We ran PET-OMAD-S (machine-learned potential) on CsCl-type MoTa and found that its volume is 16 Å³ per atom.

We ran PET-OMAD-S (machine-learned potential) on wurtzite cadmium sulphide (3 GPa) and found that its isotropic shear modulus μ (Hill approximation) is 13.97 GPa, its VRH-averaged elastic modulus E is 39.40 GPa, its elastic constant C11 is 92.51 GPa, its elastic constant C12 is 67.71 GPa, its elastic constant C13 is 58.70 GPa and its elastic constant C33 is 106.4 GPa. Experiment gives CdS (P63mc) at ambient pressure a Young's modulus of 45 GPa, a C11 of 90.7 GPa, a C12 of 53.2 GPa, a C13 of 51 GPa and a C33 of 93.6 GPa. Experiment gives CdS (hexagonal, P63mc) at ambient pressure a shear modulus of 15 GPa (polycrystal, 293 K).

We ran DFT (r2SCAN) on orthorhombic AlCuRu2 (Pmm2, #25) and found that its bulk modulus is 225 GPa.

We ran DFT-PBE on alpha-yttrium dicarbide (applied [001]–[100] shear of +2.25%) and found that its density of electronic states g(E) within roughly 0.2 eV on either side of the Fermi level is 0.256 states/eV per atom and its average v_F is 9.303 10⁵ m/s.

When rhombohedral dicalcium nitride (R-3m, #166) (under biaxial strain of -1.5% in the (0001) plane) is calculated with DFT-PBEsol (remark: without LO-TO splitting), the highest phonon wavenumber at q = 0 (without LO–TO splitting) is 426 cm-1.

When tetragonal BGaP2 (P-4m2, #115) is calculated with PET-OMat-S (machine-learned potential), the formation enthalpy is -0.2 eV/atom.

When wurtzite cadmium selenide (P63mc, #186) is calculated with hybrid DFT (HSE06), the calculated E_g is 1.3 eV. Experiment gives it a band gap of 1.74 eV (300 K).

When cubic GePtZr (F-43m, #216) (-1% [110] uniaxial strain) is calculated with PW91, the strain energy is 1.011 meV atom⁻¹ and the σ (uniaxial, tension positive) is -1.609 GPa.

When trigonal CHfN2Zr2 (P3m1, #156) is calculated with PET-MAD-S 1.6 (machine-learned potential), the volume is 12 Å³ per atom.

When B2 IrAl (Pm-3m) (at 2.5 GPa) is calculated with MS2, the volume is 13 Å³ per atom.

We ran AM05 on CuAl2-type AgIn2 (under biaxial strain of +1% in the (001) plane) and found that its calculated E_g is 0.0 eV. Measurements on unstrained AgIn2 (C16, I4/mcm) find a band gap of 0 eV (a metal, no gap).

When AuBaAs (P-6m2) is calculated with DFT-PBEsol, the density is 8.526 g/cm^3, the average nearest-neighbor distance ⟨d_NN⟩ is 2.882 Å, the cell parameter a is 4.497 Å, the unit-cell parameter c is 4.552 Å and the average distance from the Au site to its 3 nearest neighbors is 2.596 Å.

When CsCl-type cesium bromide (Pm-3m, #221) (2 GPa) is calculated with PBEsol+D3, the calculated lowest direct bandgap is 4.864 eV. Experimentally, CsBr (CsCl type, Pm-3m) at ambient pressure has a band gap of 7.3 eV (mostly low-temperature values).

When AgLi (I41/amd) is calculated with PET-OMAD-S (machine-learned potential), the isotropic shear modulus μ (Hill approximation) is 22.05 GPa, the VRH-averaged elastic modulus E is 57.88 GPa, the elastic constant C11 is 61.25 GPa, the elastic constant C12 is 40.09 GPa, the elastic constant C13 is 48.36 GPa and the elastic constant C33 is 74.66 GPa.

We ran PET-OMAD-S (machine-learned potential) on fcc palladium and found that its volume is 15 Å³ per atom. Experiment gives it a volume of 14.75 Å³/atom (diffraction).

When tetragonal ordered InSb0.5P0.5 (P-4m2, #115) is calculated with DFT-PBEsol, the bulk modulus is 52 GPa.